Simulation summary

r²SCAN gives Y3Ru4Ga4 (I-43m) a formation energy of -0.49 eV/atom.
r²SCAN gives Ca1 P2 S6 (C2/c, no. 15) a formation energy of -0.69 eV/atom.
r2SCAN+rVV10 predicts that Ga1 N3 Ra3 (P63/m, no. 176) has a formation energy of -0.58 eV/atom.
r2SCAN+rVV10 predicts that C11H17N5O (P-1, no. 2) has a formation energy of -0.13 eV/atom.
r²SCAN gives Se1 Y2 Zn1 (R-3m, no. 166) a formation energy of -1.17 eV/atom.
r²SCAN predicts that Fe3B (triiron boride) (P42/n, no. 86) has a formation energy of -0.17 eV/atom.
r²SCAN predicts that Bi1 Ru1 Sb1 (P21/c, no. 14) has a formation energy of -0.10 eV/atom.
r²SCAN predicts that CaIr4Sb12 (Im-3) has a formation energy of -0.42 eV/atom.
r2SCAN+rVV10 gives Ba4 O1 S1 Se2 (Imma, no. 74) a formation energy of -2.40 eV/atom.
r2SCAN+U predicts that LaMnO3 (P4/mbm) has a formation energy of -2.98 eV/atom. As measured, LaMnO3 (Pnma) has a formation enthalpy of -2.954 eV/atom (298.15 K, experimental standard enthalpy).
r²SCAN predicts that N2 O2 Ra1 Si2 (Pbcn, no. 60) has a formation energy of -2.24 eV/atom.
r2SCAN+U predicts that AgCu4F8 (C2/m) has a formation energy of -1.59 eV/atom.
r2SCAN+rVV10 predicts that K3BAs2 (C2/c) has a formation energy of -0.50 eV/atom.
r²SCAN predicts that ordered YIn1.5Ga1.5 (Pmmm, no. 47) has a formation energy of -0.51 eV/atom.
r2SCAN+rVV10 gives Ca5 Cd1 Se6 (C2/m, no. 12) a formation energy of -2.04 eV/atom.
r²SCAN gives Al2 Mg1 Sr2 (Immm, no. 71) a formation energy of -0.16 eV/atom.
r2SCAN+rVV10 predicts that Na3Bi2NpTe6 (C2/m) has a formation energy of -0.87 eV/atom.
r2SCAN+rVV10 predicts that C24H24MnN2O8 (P-1, no. 2) has a formation energy of -0.38 eV/atom.
r²SCAN predicts that Ga2 Sn3 (R-3c, no. 167) has a formation energy of 0.21 eV/atom.
r2SCAN+rVV10 predicts that InSnBr2Cl (Imm2) has a formation energy of -0.88 eV/atom.
r2SCAN+rVV10 predicts that Sr4GeBr4 (C2/m) has a formation energy of -1.84 eV/atom.
r²SCAN gives Mg1 Pd4 (I4/m, no. 87) a formation energy of -0.39 eV/atom.
r²SCAN predicts that KNaZn2P2 (P-3m1) has a formation energy of -0.57 eV/atom.
r²SCAN gives As4 Au3 La2 Pd1 (P-4m2, no. 115) a formation energy of -0.71 eV/atom.
r²SCAN gives Ga6 La4 Rh7 (Im-3m, no. 229) a formation energy of -0.80 eV/atom.
r²SCAN predicts that Cu2 Fe1 S8 Sn3 (R-3m, no. 166) has a formation energy of -0.49 eV/atom.
r²SCAN gives Ga3 La4 Zn1 (I4/mmm, no. 139) a formation energy of -0.55 eV/atom.
r2SCAN+U predicts that Mo4 O11 Y4 (Pbam, no. 55) has a formation energy of -2.84 eV/atom.
r2SCAN+rVV10 predicts that Bi2 Ca2 Sr1 (P-3m1, no. 164) has a formation energy of -1.09 eV/atom.
r²SCAN predicts that Fe5 Ni1 Ta6 (Immm, no. 71) has a formation energy of -0.05 eV/atom.
r²SCAN gives Si3 Sr1 Y1 (Cmcm, no. 63) a formation energy of -0.58 eV/atom.
r²SCAN predicts that Co3 Fe1 Mg2 (R-3m, no. 166) has a formation energy of 0.03 eV/atom.